Calculated properties

| Compound | Symmetry | Method | Result | experiment |
|---|---|---|---|---|
| K2CeCoO4 | I-4 | r2SCAN+U | calculated least direct gap 1.57 eV | - |
| CoFeRh4S8 | F-43m | r²SCAN | calculated least direct gap 0.35 eV | - |
| TlHF3 | C2/c | r²SCAN | calculated least direct gap 2.11 eV; calculated band gap with spin-orbit coupling 2.06 eV | - |
| CoMnTeO6 | P42nm | HSE06 | calculated least direct gap 1.39 eV; calculated band gap with spin-orbit coupling 1.12 eV | - |
| boron nitride (BN) | P-6m2 | HSE06 | calculated least direct gap 5.86 eV; calculated band gap with spin-orbit coupling 5.67 eV | optical gap = 6.04 eV (deep-UV cryogenic micro-photoluminescence of the exciton); BN (hexagonal (layered), P63/mmc): smallest direct gap = 6.42 eV (film, 300 K, photocurrent excitation spectroscopy) |
| CsGaTiO4 | Cm | HSE06 | calculated least direct gap 5.76 eV; calculated band gap with spin-orbit coupling 5.64 eV | - |
| copper(II) chromite (CuCr2O4) | I41/amd | HSE06 | calculated least direct gap 2.25 eV | - |
| KP2HS6 | C2/c | r2SCAN+rVV10 | calculated least direct gap 2.64 eV | - |
| K3UI2Cl6 | C2/m | HSE06 | calculated least direct gap 1.68 eV | - |
| Sr2CmO4 | Pbam | r²SCAN | calculated least direct gap 0.68 eV | - |
| ordoñezite (zinc antimonate) | - | GW (G₀W₀@r2SCAN) | calculated least direct gap 3.24 eV; quasiparticle weight at valence top 0.77; quasiparticle weight at conduction bottom 0.83; calculated band gap with spin-orbit coupling 3.24 eV; calculated least direct gap with spin-orbit coupling 3.24 eV | band gap = 3.31 eV (single crystal, 295 K, UV-vis absorption edge) |
| Rb2CeAu2Se4 | C2/m | HSE06 | calculated least direct gap 1.08 eV; calculated band gap with spin-orbit coupling 0.79 eV; calculated least direct gap with spin-orbit coupling 0.97 eV | - |
| Ba3MgPa2O9 | P-3m1 | HSE06 | calculated least direct gap 5.19 eV; calculated band gap with spin-orbit coupling 4.72 eV; calculated least direct gap with spin-orbit coupling 4.72 eV | - |
| chalcopyrite InAlAs2 | I-42d | HSE06 | calculated least direct gap 1.64 eV; calculated band gap with spin-orbit coupling 1.55 eV | - |
| LaMgGeF | P4/nmm | HSE06 | calculated least direct gap 0.41 eV; calculated band gap with spin-orbit coupling 0.32 eV; calculated least direct gap with spin-orbit coupling 0.32 eV | - |
| Sr2VWO6 | Fm-3m | HSE06 | calculated least direct gap 1.19 eV; calculated band gap with spin-orbit coupling 0.85 eV | - |